Computed values

Formula	Symmetry	Case	Theory	Remark	Result	lab value
ScHf₂N₃	P3̄m1	-	PET-MAD-S 1.6 (machine-learned potential)	-	C44 178.2 GPa; Poisson's ratio ν_H in the Hill approximation 0.222; v_L (polycrystal) 6.340 km/s; transverse acoustic velocity v_T in polycrystalline form 3.789 km/s; elastic-constant Debye temperature T_D 552.5 K	-
cubic AlN	F4̄3m	strained +2.25% in shear between [110] and [001]	r²SCAN	-	calculated VBM–CBM gap 3.83 eV	unstrained AlN (zincblende, F-43m): band gap = 5.34 eV
GeO₂	Pna2₁	-0.5% strain applied along the [100] axis	r²SCAN+rVV10	-	strain-induced change in total energy 0.049 meV/atom; stress along the uniaxial loading direction (positive for tension) -0.210 GPa	-
LaMgNi2Ga2	P-3m1	at 9 GPa	AM05	-	calculated VBM–CBM gap 0.00 eV	-
KTlSeS	Ima2	-	LDA	-	m_e* 0.24 m_e	-
B2CTe	I-42d	-	GGA-PBEsol	without LO-TO splitting	highest Γ-point phonon frequency 869 cm^-1	-
K₂AlInTe₄	I4̄2m	-	GGA-PBEsol	-	bulk elastic modulus 20 GPa	-
In₅Ga₂P₅As₂	R3m	under 1 GPa	PET-OMat-S (machine-learned potential)	-	volume per atom 25.3 Å^3/atom	-
GeGaSbS	P3m1	-	vdW-DF3-opt2	doubtful: the k-points may have missed a band edge, or a crossing of bands	calculated VBM–CBM gap 0.43 eV	-
LaTaSi3	P63/mmc	-	GGA-PBEsol	-	C33 230.6 GPa; C44 85.81 GPa; Poisson's ratio ν_H in the Hill approximation 0.228; v_L (polycrystal) 5.856 km/s; transverse acoustic velocity v_T in polycrystalline form 3.478 km/s; elastic-constant Debye temperature T_D 430.5 K	-
HfTaNi₄Si₄	Cmmm	-	optB88-vdW	-	density of states within about 0.2 eV of the Fermi energy 0.551 states/eV per atom	-
TiPt₂S₃Se₃	P3m1	-	vdW-DF	-	volume per atom 22.6 Å^3/atom	-
Hg₃Cd₃S₅Se	P3m1	-	PBE0	-	calculated lowest direct band-gap energy E_dir 1.296 eV	-
Cs₂HfCl₄Br₂	C2/m	-	vdW-DF2	-	softest optical mode frequency at q = 0 (negative if unstable) 35.96 cm^-1	-
Ti₄WCu₃	P4/mmm	-	HSE	-	magnetic moment per atom 0.40 μ_B/atom	-
FeCo₂AlC	P4/mmm	(100) plane strained biaxially by +1%	PBEsol+DMFT	-	largest paramagnetic-state d-shell local moment at long times 0.675 μ_B; largest instantaneous d-electron local moment 1.847 μ_B; m*/m_band 1.926	-
CsCaP	P6̄2m	-	GGA-PBEsol	-	formation energy -0.22 eV per atom	-
Ir₄NiSi₂	R3̄m	(0001) plane strained biaxially by +3%	LAK	-	density of states within about 0.2 eV of the Fermi energy 0.590 states/eV per atom	-
HfMo2VC4	I4/mmm	-	PET-MAD-S 1.6 (machine-learned potential)	-	softest optical mode frequency at q = 0 (negative if unstable) -148.4 cm^-1	-
AgLu2AsSe2	I-4m2	-	optB88-vdW	-	m_h* (harmonic average over directions) 0.837 m_e; polycrystalline shear modulus in the Voigt-Reuss-Hill approximation 3.88 GPa; Young's modulus (Voigt–Reuss–Hill average) 11.18 GPa; C11 59.83 GPa; C12 44.98 GPa	-
MgNi₃Ag₂	P3̄m1	lattice fixed to that of MgPd₃Ag₂	PBEsol+DMFT	-	largest paramagnetic-state d-shell local moment at long times 0.417 μ_B; largest instantaneous d-electron local moment 0.990 μ_B; m*/m_band 2.552	-
W	Ibam	-	r²SCAN+SOC	-	density of states within about 0.2 eV of the Fermi energy 0.796 states/eV per atom	-
Mg₄Hg₂Se₄TeS	Cm	-	GGA-PBEsol	-	m_e* 0.10 m_e	-
Y2S3	C2/c	-	r²SCAN+SOC	-	volume per atom 25.9 Å^3/atom	Y2S3 (P21/m): volume = 23.57 Å³/atom (293 K, diffraction)